Calculated properties

crystal	symmetry	system	method	remark	result	lab value
monoclinic tetraphosphorus nonasulfide	P21/c, No. 14	-1% uniaxial strain along [100]	r2SCAN+D3(BJ)	-	average volume per atom 25 Å3/atom	unstrained P4S9 (P21/c): volume = 25.03 Å³/atom (diffraction)
Mg3STe2	P3m1	-	HSE06	-	theoretical bandgap 2.5 eV	-
tetragonal AlB4N5	I-4, No. 82	+1.5% uniaxial strain along [001]	TPSS	-	direction-averaged hole mass m_h (harmonic mean) 0.606 m₀; energy difference ΔE with respect to the unstrained lattice 2.338 meV atom⁻¹; uniaxial stress (tension positive) 7.728 GPa	-
monoclinic Rb4HClBr2	P2/m, No. 10	-	HSE06	doubtful	electron effective mass 1.30 m₀	-
trigonal TaMoTiO6	P-31c, No. 163	-	PBEsol	-	magnetic moment 0.3 Bohr magnetons per atom	-
Ca2MgCu4Ga3	P-4m2	-	HSE12+SOC	-	D(E) averaged from about 0.2 eV below to about 0.2 eV above E_F 0.324 states/eV per atom	-
tetragonal BiNiPd6	P4/mmm, No. 123	-2% uniaxial strain along [001]	HSE06	-	theoretical bandgap 0.0 eV	-
orthorhombic carbon diselenide	Pnma, No. 62	-	BEEF-vdW	-	theoretical bandgap 2.5 eV	-
orthorhombic Na2PbGeO4	I222, No. 23	-	MACE-MPA-0 (machine-learned potential)	-	wavenumber of the lowest-lying optical phonon at the Brillouin zone centre (negative if imaginary) -153.5 cm⁻¹	-
Zr4Li	C2/m	-	LDA	doubtful: it includes the strain energy of another functional's geometry	E_f 0.1 eV/atom	-
rhombohedral strontium hexafluoroplumbate	R-3, No. 148	-	r2SCANh	-	theoretical min. direct gap 5.571 eV	-
triclinic C3H5N9	P-1, No. 2	at 3 GPa	r2SCAN+D3(BJ)	-	average volume per atom 8 Å3/atom	C3H5N9 (P-1) at ambient pressure: volume = 9.92 Å³/atom (150 K, diffraction)